* HfSb2 [P4/nmm]: isotropic Eliashberg theory in PBEsol superconducting temperature by isotropic Eliashberg theory 1.2 K
* NaBe2P2 [P-3m1]: isotropic Eliashberg theory in PBEsol superconducting temperature by isotropic Eliashberg theory 3.0 K
* Y$_{2}$H$_{5}$ [P4/mmm, no. 123]: isotropic Eliashberg theory in PBEsol superconducting temperature by isotropic Eliashberg theory 0.0 K
* AcAuHg [P$\bar{6}$m2, no. 187]: isotropic Eliashberg theory in PBEsol superconducting temperature by isotropic Eliashberg theory 0.3 K
* BaIr2BP [I4mm]: isotropic Eliashberg theory in PBEsol superconducting temperature by isotropic Eliashberg theory 0.0 K
* LuPd$_{2}$CdSb$_{2}$ [P$\bar{4}$m2, no. 115]: isotropic Eliashberg theory in PBEsol superconducting temperature by isotropic Eliashberg theory 0.0 K
* rock salt thorium mononitride [Fm$\bar{3}$m, no. 225]: isotropic Eliashberg theory in PBEsol superconducting temperature by isotropic Eliashberg theory 1.1 K [experiment: superconducting temperature 3.16 K]
* HfTiN$_{2}$ [R$\bar{3}$m, no. 166]: isotropic Eliashberg theory in PBEsol superconducting temperature by isotropic Eliashberg theory 7.8 K
* PtAg$_{3}$ [Pm$\bar{3}$m, no. 221]: isotropic Eliashberg theory in PBEsol superconducting temperature by isotropic Eliashberg theory 0.0 K
* Tc$_{2}$AlSi$_{2}$ [I4/mmm, no. 139]: isotropic Eliashberg theory in PBEsol superconducting temperature by isotropic Eliashberg theory 7.6 K
* LaMg$_{2}$ [P6$_{3}$/mmc, no. 194]: isotropic Eliashberg theory in PBEsol superconducting temperature by isotropic Eliashberg theory 5.7 K [experiment: LaMg2 (C15, Fd-3m): superconducting temperature 1.05 K]
* CaF2-type PtGa$_{2}$: isotropic Eliashberg theory in PBEsol superconducting temperature by isotropic Eliashberg theory 1.9 K [experiment: superconducting temperature 1.8 K (CaF2 type)]
* BaRhH$_{8}$ [Fm$\bar{3}$m, no. 225]: isotropic Eliashberg theory in r2SCAN superconducting temperature by isotropic Eliashberg theory 52.3 K
* Th$_{2}$CN [R$\bar{3}$m, no. 166]: isotropic Eliashberg theory in PBEsol superconducting temperature by isotropic Eliashberg theory 2.3 K
* Na$_{2}$AgPb [F$\bar{4}$3m, no. 216]: isotropic Eliashberg theory in PBEsol superconducting temperature by isotropic Eliashberg theory 0.1 K
* TiNbC$_{2}$ [P6$_{3}$/mmc, no. 194]: isotropic Eliashberg theory in PBEsol superconducting temperature by isotropic Eliashberg theory 20.0 K
* Pd2HgPb2Bi [Fmm2]: isotropic Eliashberg theory in PBEsol superconducting temperature by isotropic Eliashberg theory 0.5 K
* Ti2O3F [P4/mmm]: isotropic Eliashberg theory in PBEsol superconducting temperature by isotropic Eliashberg theory 0.0 K
* SrPtAs [P6$_{3}$/mmc, no. 194]: isotropic Eliashberg theory in PBEsol superconducting temperature by isotropic Eliashberg theory 4.2 K [experiment: superconducting temperature 2.4 K (by magnetisation, on a polycrystal)]
* ErNb$_{4}$C$_{5}$ [C2/m, no. 12]: isotropic Eliashberg theory in r2SCAN superconducting temperature by isotropic Eliashberg theory 15.1 K
* ZrHg$_{3}$ [Pm$\bar{3}$m, no. 221]: isotropic Eliashberg theory in PBEsol superconducting temperature by isotropic Eliashberg theory 0.9 K [experiment: superconducting temperature 3.28 K]
* AcAgBi$_{2}$ [P4/nmm, no. 129]: isotropic Eliashberg theory in PBEsol superconducting temperature by isotropic Eliashberg theory 0.3 K
* LiRh$_{6}$B$_{4}$ [P$\bar{6}$m2, no. 187]: isotropic Eliashberg theory in PBEsol superconducting temperature by isotropic Eliashberg theory 0.0 K
* Ta2NbRu [Fm-3m]: isotropic Eliashberg theory in PBEsol superconducting temperature by isotropic Eliashberg theory 0.0 K